InAl4P5 in Imm2, +6.75% shear strain between [100] and [001] / DFT (LDA) / computed minimum direct energy gap: 1.310 eV
CaMg$_{5}$As$_{4}$ in P-3m1, No. 164 / DFT-HSE06 / computed minimum direct energy gap: 1.959 eV
Ag$_{2}$CuAsSe$_{4}$ in I-4, No. 82 / DFT-HSE06 / computed minimum direct energy gap: 0.615 eV / harmonic average of the effective mass of holes over crystal directions: 0.200 m_e
HgZn$_{5}$S$_{4}$Te$_{2}$ in R3, No. 146 / SCAN0 / computed minimum direct energy gap: 2.325 eV
SnTiS$_{2}$Se$_{2}$ in P3m1, No. 156, at a pressure of 4 GPa / DFT-HSE06 / computed minimum direct energy gap: 0.784 eV
ordered In$_{0.6}$Ga$_{0.4}$As in R3m, No. 160, with the lattice vectors of In$_{3}$Ga$_{2}$P$_{5}$ / HISS / computed minimum direct energy gap: 1.264 eV
ordered Mg$_{0.125}$Cd$_{0.875}$Te in P3m1, No. 156 / DFT-HSE06 / computed minimum direct energy gap: 1.752 eV
BePbN$_{2}$ in I-42d, No. 122 / DFT-PBEsol / computed minimum direct energy gap: 0.222 eV
La$_{2}$Si$_{2}$O$_{7}$ (lanthanum disilicate) in C2/m, No. 12 / DFT-HSE06 / computed minimum direct energy gap: 6.370 eV
CdGa$_{2}$O$_{4}$ (cadmium gallate) in Fd-3m, No. 227, with the lattice vectors of ZnGa$_{2}$O$_{4}$ / HSE03 / computed minimum direct energy gap: 3.941 eV [lab value: unstrained CdGa2O4 (Fd-3m): band gap 3.5 eV (powder, diffuse reflectance)]
ordered AlAs$_{0.25}$P$_{0.75}$ in Pmm2, No. 25 / HISS / computed minimum direct energy gap: 2.458 eV
Ge$_{3}$Se$_{4}$O$_{2}$ in P1, No. 1, (010) plane strained biaxially by +1.2% / GW (G0W0@r²SCAN) / computed minimum direct energy gap: 2.816 eV